PBE+D3(BJ) predicts that MoWO$_4$ (space group Cm, No. 8) has a cell volume per atom of 11 Å³/atom.
CHGNet 0.3.0 (machine-learned potential) gives Ca$_2$N (space group R$\bar{3}$m, No. 166) (remark: doubtful: it relaxed to a cell whose proportions differ from the given one's by over 8%) a cell volume per atom of 27 Å³/atom. Experimentally, Ca2N (R-3m) has a volume of 24.02 Å³/atom (298 K, diffraction).
DFT-PBEsol predicts that SnSiGe$_2$ (space group P3m1, No. 156) has a cell volume per atom of 25 Å³/atom.
MACE-MPA-0 (machine-learned potential) gives InGaO$_3$ (space group R32, No. 155) a cell volume per atom of 12 Å³/atom. As measured, InGaO3 (P63/mmc) has a volume of 11.42 Å³/atom (diffraction).
DFT (LDA) gives CdI2-type SnSe$_2$ a cell volume per atom of 25 Å³/atom. When SnSe2 (P-3m1) is measured, the volume is 25.73 Å³/atom (diffraction).
PBE+D3(BJ) predicts that LaAsI$_6$ (space group R3, No. 146) has a cell volume per atom of 41 Å³/atom.
DFT-PBEsol gives Nb2Cd3Sb2P2 (space group Cmm2) a cell volume per atom of 24 Å³/atom.
DFT (LDA) predicts that RbBS$_3$ (space group P2$_1$/c, No. 14) has a cell volume per atom of 22 Å³/atom. Experiment gives RbBS3 (P21/c) a volume of 23.33 Å³/atom (diffraction).
PET-OMAD-S (machine-learned potential) gives PbBeAs$_2$ (space group R3m, No. 160) a cell volume per atom of 23 Å³/atom.
DFT-PBEsol predicts that GaZr$_2$ (space group I4/mcm, No. 140) has a cell volume per atom of 20 Å³/atom. Experimentally, it has a volume of 20.39 Å³/atom (diffraction).
DFT-PBE predicts that stishovite (SiO$_2$) has a cell volume per atom of 8 Å³/atom. When SiO2 (P42/mnm) is measured, the volume is 7.75 Å³/atom (diffraction).
DFT-PBEsol predicts that Ni$_3$Fe$_2$TiO$_8$ (space group C2/m, No. 12) (remark: doubtful) has a cell volume per atom of 10 Å³/atom.